According to HSE06, a neutral Ti-on-S antisite defect (Ti_{S}) (3-fold site) in a sheet of TiS3 (32-atom simulation cell) has a computed largest eigenvalue gap in the neighborhood of the Fermi level of 0.594 eV and a computed highest occupied to lowest unoccupied eigenvalue gap of 0.594 eV.
Experiment gives NaO (P-62m) a volume of 12.40 Å³/atom (diffraction). At the WC level, NaO [P-6m2] shows a cell volume per atom of 12.8 A^3/atom.
According to r2SCAN+rVV10, Te-site Sb (Sb_{Te}) (site 1 of 3) in Mo2V2S5Te3 [P3m1, #156] (1 of 9 replaced) has a N(E) within ~0.4 eV of E_F of 0.344 states/eV per atom, a spin polarization near E_F of -8.52 %, a total spin moment m_s of the cell of 5.948 μB and a maximum spin magnetic moment on a single atom of 1.115 μB.
According to M05-2X, Ge-site Sn (Sn_{Ge}) (site 1 of 2) in ScGeSbTe4 [Cm, #8] (dopant: Sn, 25%) (remark: doubtful: the cells may differ in a second way, such as a distortion that only some of them made, so their differences needn't come from the stated change) has a computed largest eigenvalue gap in the neighborhood of the Fermi level of 2.785 eV and a computed highest occupied to lowest unoccupied eigenvalue gap of 2.785 eV.
At the revTPSS level, a neutral vacancy on the W sublattice (V_{W}) in Be12W [I4/mmm, #139] (52-atom simulation cell) shows a N(E) within ~0.4 eV of E_F of 0.168 states/eV per atom.
According to PBEsol, Mo4WAl [C2/m, #12] has a cell volume per atom of 15.2 A^3/atom.
At the PBEsol level, the Pb2SnSTe2(11-20) surface [P-3m1, #164] (4.4 Å thick film) shows a valence band maximum below the vacuum level of 4.58 eV.
At the r2SCAN level, Pd7SiAl8 [Cmmm, #65] (pair in the middle configuration) (remark: doubtful) shows a pair interaction energy E_int (negative values indicate attraction) of 0.540 eV.